First-principles data

Calculations on cubic perovskite GeO3Sr with Boltzmann equation in the hybrid HSE06 yield a ratio of largest to smallest principal lattice thermal conductivity at 300 K from the phonon Boltzmann equation at the HSE06 level of 1.00, a lattice thermal conductivity along the least conductive direction at 300 K (BTE, HSE06) of 8.69 W/m·K, a mean relative phonon linewidth at 300 K (HSE06) of 3.3 % and an average κL at 300 K (HSE06, BTE) of 8.69 W/m·K. With r2SCAN+D4 with the gap of HSE06, with independent particles, we obtain for trigonal Sb2Si2Te5 in #164 a film extinction coefficient at 193 nm of 1.51 and a refractive index n of the film at 193 nm of 1.32. Calculations on BaLaCuTe3 in Pnma with r2SCAN+rVV10 yield a cell volume per atom of 33.4 Å3/atom. In experiments on BaLaCuTe3 (Pnma), the volume is 32.60 Å³/atom (diffraction). With rev-vdW-DF2, we obtain for PtSbTe in P213 an enthalpy of formation of -0.38 eV per atom. Calculations on monoclinic Mn2O8Ti3 in #12 with r2SCAN+U (remark: without LO-TO splitting) yield a highest-frequency Γ mode without LO–TO splitting of 691 cm^-1. With r2SCAN, we obtain for the rhombohedral CsH3Mn (10-11) surface in #166 a surface formation energy of 0.26 J/m². Calculations on monoclinic CuMgO2 in #12 with r2SCAN yield a shear elastic modulus of 81 GPa and a tensile modulus of 207 GPa. With r2SCAN+rVV10, we obtain for the double perovskite AlNbO6Sr2 (311) surface (remark: may be polar) a surface formation energy of 2.60 J/m². With r2SCAN+rVV10, we obtain for orthorhombic Cl3HgLi in #62 an enthalpy of formation of -1.29 eV per atom. Calculations on monoclinic MgNi4O9 in #13 with Meep, on r2SCAN+U with the gap of HSE06 yield a wire-grid polarizer extinction ratio at 193 nm of 7.3 dB and a WGP transmission T (λ = 193 nm) of 31 %. Calculations on orthorhombic BaO8Sm4Sr in #26 with r2SCAN+rVV10 yield a shear elastic modulus of 57 GPa and a tensile modulus of 144 GPa. With r2SCAN+rVV10, we obtain for Bi3GeS6 in Cmc21 an enthalpy of formation of -0.33 eV per atom. Calculations on rhombohedral BrMo3Se3 in #148 with r2SCAN+rVV10 yield an enthalpy of formation of -0.65 eV per atom. With r2SCAN, we obtain for trigonal Pd6S in #163 a shear elastic modulus of 32 GPa and a tensile modulus of 89 GPa. Calculations on the tetragonal Bi2In5Te (100) surface in #140 with r2SCAN+rVV10 yield a WF of 4.31 eV. Calculations on orthorhombic MgP2 in #33 with r2SCAN yield an enthalpy of formation of -0.48 eV per atom. Calculations on orthorhombic Bi2SnSr2 in #71 with PBEsol yield an enthalpy of formation of -0.69 eV per atom. Calculations on the rhombohedral Cd8Ho3 (0001) surface in #166 with r2SCAN yield a surface formation energy of 1.02 J/m². With r2SCAN, we obtain for orthorhombic CO5Pr2 in #42 an enthalpy of formation of -2.91 eV per atom. With r2SCAN, we obtain for rhombohedral Pd4Y3 in #148 a ρ(300 K) of 33.9 micro-ohm cm. With HSE06, on the structure from r2SCAN+U, of the electrons alone, at long wavelengths, we obtain for monoclinic Al3FeO8Sr2 in #4 an optical anisotropy Δn of 0.023 and a refractive index n of 1.701. Calculations on the beta-MnS (110) surface in #216 with r2SCAN+rVV10 yield an ionization energy of 5.82 eV. With Meep, on r2SCAN with the gap of HSE06, we obtain for Bi2MgSnO6 in R3 a wire-grid polarizer extinction ratio at 248 nm of 20.6 dB and a WGP transmission T (λ = 248 nm) of 48 %. With HSE06, we obtain for tetragonal CdCs2O4Sn in #82 a calculated Eg of 3.38 eV. With r2SCAN+rVV10, we obtain for MgCu2-type Al2La an enthalpy of formation of -0.55 eV per atom. Experimentally, it has a formation enthalpy of -150.62 kJ/mol (298 K). With G0W0 with spin-orbit coupling, we obtain for tetragonal ordered MgTe0.2Se0.8 in #119 a calculated Eg of 3.66 eV. Calculations on the monoclinic In5S6Tl (102) surface in #11 with r2SCAN+rVV10 yield a surface formation energy of 0.42 J/m². Calculations on orthorhombic GaNi3Pr4 in #25 with r2SCAN (remark: 4f levels left out) yield a calculated Eg of 0.00 eV. Calculations on TiNb5 in C2/m with r2SCAN yield a density of 7.94 g/cc, a decomposition energy (negative if stable) of 15 meV atom⁻¹, a cohesive energy (E_coh) of 6.13 eV per atom and a D(EF) of 1.56 per eV per atom. Calculations on trigonal MgO9Sr3Ta2 in #164 with MPB, on r2SCAN with the gap of HSE06 yield a minimum pitch between two waveguides at 450 nm of 808 nm. Calculations on the tetragonal BiCaIn2 (111) surface in #123 with r2SCAN+rVV10 yield a surface formation energy of 0.57 J/m². With r2SCAN, we obtain for trigonal Ag2GaInO4 in #164 a BTE-calculated LTC along the a axis at 300 K using r2SCAN of 11.18 W/m·K, a lattice thermal conductivity along the b axis at 300 K (BTE, r2SCAN) of 11.18 W/m·K, a κL,c(300 K) from DFT (r2SCAN) + phonon BTE of 17.79 W/m·K, a cutoff MFP giving half of the total lattice thermal conductivity at 300 K by the BTE with the r2SCAN meta-GGA of 45.3 nm, an isotope-pure κph at T = 300 K, averaged over directions (BTE, r2SCAN) of 13.49 W/m·K and a Γ_4ph/Γ_total of heat-carrying phonons at 300 K (r2SCAN, BTE) of 13.8 %.